r2SCAN+SOC gives AgAuCdSiS4 (I-4) a volume per atom of 22.0 Å³ per atom.
HSE06 hybrid DFT gives Mg2ZnCdTi2O8 (Imm2) a volume per atom of 11.2 Å³ per atom.
r2SCAN+D3(BJ) predicts that 1T-PtSe2 (P-3m1) (+0.5% uniaxial strain along [11-20]) has a volume per atom of 21.0 Å³ per atom. Measurements on unstrained PtSe2 (P-3m1) find a volume of 20.18 Å³/atom (diffraction).
N12 gives Sn2HfO6 (P-31m) (+1.2% axial strain in the [0001] direction) a volume per atom of 11.9 Å³ per atom.
r2SCAN meta-GGA predicts that AlCuAu2 (P4/mmm) has a volume per atom of 15.2 Å³ per atom.
MACE-MPA-0 (machine-learned potential) predicts that Nb2Tl (I4/mmm) has a volume per atom of 19.4 Å³ per atom.
r2SCAN meta-GGA predicts that HgAgFrS2 (I-4m2) has a volume per atom of 27.7 Å³ per atom.
rMS-RPBEl gives CoFeB2 (Amm2) (remark: doubtful) a volume per atom of 7.8 Å³ per atom.
optB86b-vdW predicts that Al2ZnO4 spinel (-0.75% axial strain in the [111] direction) has a volume per atom of 9.6 Å³ per atom. When unstrained Al2ZnO4 (Fd-3m) is measured, the volume is 9.44 Å³/atom (diffraction).
r2SCAN meta-GGA gives AlAgCo2 (Fmmm) a volume per atom of 13.4 Å³ per atom.
r2SCAN meta-GGA gives half-Heusler IrTiSb (-2.4% axial strain in the [110] direction) a volume per atom of 19.1 Å³ per atom.
r2SCAN+SOC gives HgLi2SiS2Se2 (Fmm2) a volume per atom of 22.2 Å³ per atom.
r2SCAN+rVV10 gives ZrHfSe2Te2 (C2/m) ((100) biaxial strain, ε = -2.4%) a volume per atom of 27.6 Å³ per atom.
PET-MAD-S 1.6 (machine-learned potential) gives Zn3BaSi (R3m) a volume per atom of 22.7 Å³ per atom.
SevenNet-0 (machine-learned potential) gives Ca3Zn2P4 (C2/m) a volume per atom of 20.7 Å³ per atom.
r2SCAN+D4 predicts that TeBiBr (P3m1) has a volume per atom of 35.5 Å³ per atom.
DFT-LDA predicts that Ge3Si (R3m) (+2% biaxial strain in the (0001) plane) has a volume per atom of 22.7 Å³ per atom.
DFT (PBEsol) predicts that In4TaHf (P4/mmm) has a volume per atom of 21.8 Å³ per atom.
HSE12s gives TiCuGaAl (Pmmm) a volume per atom of 14.5 Å³ per atom.
DFT (PBEsol) predicts that CdTe5 (P2/m) has a volume per atom of 30.2 Å³ per atom.
DFT (PBEsol) gives AgPt2Mg3 (P4/mmm) a volume per atom of 16.1 Å³ per atom.
HSE12s predicts that InHgPTe (R3m) ((10-10) biaxial strain, ε = +3%) has a volume per atom of 31.0 Å³ per atom.
DFT (PBEsol) gives RuMn2C6P6 (P-31m) (remark: not the ground state) a volume per atom of 18.5 Å³ per atom.
HSE12s gives IrSiGe (Pmn21) a volume per atom of 16.0 Å³ per atom.